crystal & space group & case & method & result & experimental value \\
\hline
Co$_5$Ti$_3$ & P4/mmm & - & vdW-DF-cx & average DOS within approximately ±0.2 eV of the Fermi level 1.307 states/eV per atom; spin polarization ratio near the Fermi energy -47.99 %; maximum spin magnetic moment on a single atom 1.299 μB & - \\
Pb$_5$Mg$_2$S$_5$Se$_2$ & Cm & -1% uniaxial deformation along [010] & PBEsol & average volume per atom 23.9 Å³/atom & - \\
anatase titanium dioxide & I4$_1$/amd & - & r²SCAN & average volume per atom 11.5 Å³/atom & volume 11.17 Å³/atom (diffraction) \\
Al$_4$Ga$_2$N$_3$P$_3$ & Cm & +2% biaxial strain parallel to (100) & HSE06 & a-axis lattice constant 17.89 Å; lattice constant b 3.557 Å; cell length c 5.809 Å; ρ$_{calc}$ 3.436 g/cc; average distance from each atom to its closest neighbor 2.041 Å; smallest first-neighbour distance of aluminum 1.891 Å & - \\